First-principles data

ordered Mg0.25Cd0.75S0.75Se0.25 (Pmmm, no. 47) by DFT (PBEsol) => average volume per atom 20 A^3/atom
Pt5P2 (C2/c) by DFT (PBEsol) => average volume per atom 15 A^3/atom
Rh12Ti3Al (Fmm2, no. 42) by DFT (PBEsol) => average volume per atom 14 A^3/atom
Al2Ge2O7 (C2/c, no. 15) by rigid-ion Morse (force field) => average volume per atom 11 A^3/atom [measured: volume 11.39 Å³/atom (diffraction)]
CaRhZn2 (Cmcm, no. 63) by HSEsol+SOC => average volume per atom 19 A^3/atom
CoPt7 (Fm-3m, no. 225) by DFT (PBEsol) => average volume per atom 15 A^3/atom
Co3CuSn6 (P3m1, no. 156) by MACE-MPA-0 (machine-learned potential) => average volume per atom 19 A^3/atom
In2AlGa3Se6 (Cm, no. 8) by rev-vdW-DF2 => average volume per atom 27 A^3/atom
Hf3Co2Li3 (P-62m) by r2SCAN meta-GGA => average volume per atom 17 A^3/atom
Al2Se2S (P1, no. 1) by r2SCAN meta-GGA => average volume per atom 24 A^3/atom
YI3 (R-3, no. 148) by rev-vdW-DF2 => average volume per atom 42 A^3/atom [measured: volume 42.23 Å³/atom (293 K, diffraction)]
Mg6SSe5 (C2/m, no. 12) by r2SCAN meta-GGA => average volume per atom 20 A^3/atom